Simulation summary

Crystal & Symmetry & Case & Method & Remark & Result & observed \\
\hline
GaN$_{8}$ScY$_{6}$ & R$\bar{3}$m & C-for-N substitution (C$_{N}$) (site 2 of 4), 1 in 24 & PET-OMat-S (machine-learned potential) & - & substitution energy 3.84 eV & - \\
GaIr$_{3}$La$_{2}$ & R$\bar{3}$m & neutral Ga vacancy (V$_{Ga}$), 24-atom cell, from the pure elements & GGA-PBEsol & - & formation energy 2.75 eV & - \\
CoNi$_{4}$(110) surface & I4/m & 7.8 Å film & EAM (force field) & - & surface energy 2.71 J/m² & - \\
LaLuO$_{6}$Sc$_{2}$ & Imm2 & Mg-for-Sc substitution (Mg$_{Sc}$), 1 in 6 & r²SCAN+rVV10 & - & net spin moment of the cell 0.943 μB; largest spin moment on one atom 0.201 μB & - \\
GeMn$_{2}$ & - & (10$\bar{1}$0)-cut slab, about 14 Å thick, with Fe for the outermost Mn & r²SCAN & - & net magnetic moment 2.08 μB per atom & - \\
Cd$_{2}$Hg$_{2}$S$_{5}$Zn(010) surface & Cm & 8.1 Å film & r²SCAN+SOC & doubtful: it includes the strain energy of another functional's geometry & surface energy 0.35 J/m² & - \\
BaGaPt(001) surface & P2$_{1}$3 & 10.2 Å film & AM05 & - & calculated band gap 0.00 eV & - \\
Bi$_{4}$GeSTe$_{6}$ & P$\bar{3}$m1 & Se-for-Te substitution (Se$_{Te}$) (site 3 of 3), 1 in 18 & HSE & doubtful: it includes the strain energy of another functional's geometry & substitution energy -0.17 eV & - \\
orthorhombic perovskite neodymium scandate & - & - & r²SCAN & - & largest spin moment on one atom 2.670 μB & ordered moment 2.07 μB (for Nd, 0.5 K, powder neutron diffraction) \\
Cu$_{3}$Ni$_{2}$Pt(010) surface & Cm & 5.2 Å film & MACE-MPA-0 (machine-learned potential) & - & surface energy 1.73 J/m² & - \\
CsLiSeO4 & F-43m & - & MACE-MPA-0 (machine-learned potential) & without LO-TO splitting & highest zone-center phonon frequency 837 cm⁻¹ & - \\
Al$_{3}$CuY$_{2}$ & P3m1 & Zn-for-Cu substitution (Zn$_{Cu}$), 1 in 4 & r²SCAN+rVV10 & - & substitution energy -0.44 eV & - \\